Calculated properties

Compound, Symmetry, System, Method, Remark, Result, experiment
CaAl2ZrO6, R32, -, LDA, -, calculated smallest direct gap 3.723 eV, -
PbZnS₂ (lead zinc sulfide), "R3̄m, no. 166", -, HSEsol, -, calculated smallest direct gap 1.464 eV, -
PbFCl-type ZrOS, -, -, HSE06@PBE, -, calculated band gap 1.88 eV, -
HfZrN₂ (hafnium zirconium nitride), "P6̄m2, no. 187", uniaxial [11̄00] strain of -0.5%, optB86b-vdW, -, "density of states within about 0.2 eV of the Fermi level 0.269 states/eV per atom; energy relative to the unstrained cell 0.451 meV/atom; uniaxial stress, positive in tension -2.275 GPa", -
1T-HfS2, P-3m1, -2.4% biaxial strain in the (0001) plane, LDA, -, volume 19.9 Å³ per atom, -
SiSn, "Fmmm, no. 69", -, PBE, -, lowest optical phonon at the zone centre (negative if imaginary) 51.24 cm⁻¹, -
BaSrHf₂O₆ (barium strontium hafnium oxide), "P4/mmm, no. 123", at 5 gigapascals, PBE, -, mean electron effective mass 0.48 electron masses, -
AlCuSSe, "R3m, no. 160", (112̄0)-plane biaxial strain: -2.25%, PET-MAD-S 1.6 (machine-learned potential), -, lowest optical phonon at the zone centre (negative if imaginary) 57.88 cm⁻¹, -
diamond cubic Sn, -, -, LDA, doubtful, density of states within about 0.2 eV of the Fermi level 0.076 states/eV per atom, -
PbCdTe₂ (lead cadmium telluride), "P3m1, no. 156", -, SevenNet-l3i5 (machine-learned potential), -, formation energy -0.35 eV per atom, -
V₆PtSi (vanadium platinum silicide), "Pm3̄, no. 200", (001)-plane biaxial strain: -1.5%, PBE, -, lowest optical phonon at the zone centre (negative if imaginary) 85.10 cm⁻¹, -
Ga₃P₂As, "P3m1, no. 156", strained +3.6% in shear between [11̄00] and [0001], PW91, -, mean electron effective mass 0.18 electron masses, -
Ta4FeS8, F-43m, -, PBEsol, -, density 7.168 g/cm³; mean distance to the nearest neighbour 2.354 Å; lattice constant a 9.865 Å; mean distance from the Ta site to its 6 nearest neighbours 2.498 Å, -
19H-SiC, "P3m1, no. 156", -, r2SCAN, -, volume 10.3 Å³ per atom, volume = 10.34 Å³/atom (diffraction)
Cr₃O (chromium oxide), "P3̄1c, no. 163", -, PBEsol, -, formation energy -0.45 eV per atom, -
Cd₂SSe, "P4/mmm, no. 123", uniaxial [001] strain of -0.8%, MACE-MPA-0 (machine-learned potential), -, volume 22.2 Å³ per atom, -
In2CS, R3m, -, SevenNet-l3i5+D3(BJ) (machine-learned potential), -, bulk modulus 76 GPa, -
TaCu2, Fd-3m, -, WC, -, density of states within about 0.2 eV of the Fermi level 1.813 states/eV per atom, -
MgCl₂ (magnesium chloride), "P4₂/mnm, no. 136", (001)-plane biaxial strain: -2%, PBE, -, volume 22.0 Å³ per atom, unstrained MgCl2 (P-3m1): volume = 22.68 Å³/atom (diffraction)
YCo₆Ge₆ (yttrium cobalt germanide), "P6/mmm, no. 191", -, r2SCAN, -, density of states within about 0.4 eV of the Fermi level 0.553 states/eV per atom, -
B2 AuLi, -, strained +2.4% in shear between [001] and [110], RPBE, -, density of states within about 0.2 eV of the Fermi level 0.230 states/eV per atom; mean Fermi velocity 11.35 10⁵ m/s; energy relative to the unstrained cell 0.994 meV/atom; shear stress 0.876 GPa, -
Cd₂HgTe₃ (cadmium mercury telluride), "I4̄m2, no. 119", -, PBE, -, density 6.186 g/cm³; mean distance to the nearest neighbour 2.860 Å; lattice constant a 4.687 Å; lattice constant c 19.75 Å; mean distance from the Hg site to its 4 nearest neighbours 2.876 Å, -
GeSi₂O₆, "C222, no. 21", (001)-plane biaxial strain: -1.6%, HSE06@PBE, -, calculated band gap 6.59 eV, -
MoNbS₂Se₂, "P3m1, no. 156", (0001)-plane biaxial strain: +0.8%, PBE+D3(BJ), -, volume 19.4 Å³ per atom, -
Hg₅Se₄Te, "I4̄m2, no. 119", -, PBEsol, without LO-TO splitting, highest zone-center phonon frequency 163 cm⁻¹, -
2H-WSe₂, "P6₃/mmc, no. 194", (0001)-plane biaxial strain: +0.75%, rev-vdW-DF2, -, volume 20.8 Å³ per atom, unstrained WSe2 (P63/mmc): volume = 20.26 Å³/atom (diffraction)
GaAgOS, "Pmm2, no. 25", (010)-plane biaxial strain: -1.2%, PBEsol, -, volume 16.7 Å³ per atom, -
Ga₃AlIn₂N₆ (gallium aluminum indium nitride), "P31m, no. 157", -, r2SCAN, -, hole mass (harmonic mean over directions) 0.434 m_e, -
wurtzite SiGe, -, -, PW91, -, calculated band gap 0.37 eV, "Si0.5Ge0.5 (alloy, amorphous): optical gap = 1.45 eV (film, hydrogenated a-Si,Ge:H, about 50 at.% Ge, glow discharge, Tauc plot)"
β-NaHSO₄, -, -, PBE0@PBE, -, calculated smallest direct gap 8.565 eV, -
body-centered cubic Rb, -, uniaxial [001] strain of +2%, RPBE, -, volume 100.4 Å³ per atom, "unstrained Rb (Im-3m): volume = 88.56 Å³/atom (90 K, diffraction)"
BiK₂SbTe₄, "P1̄, no. 2", same cell size and shape as Tl₂BiSbTe₄, PBEsol, -, mean distance to the nearest neighbour 3.128 Å; mean distance from the K site to its 6 nearest neighbours 3.363 Å, -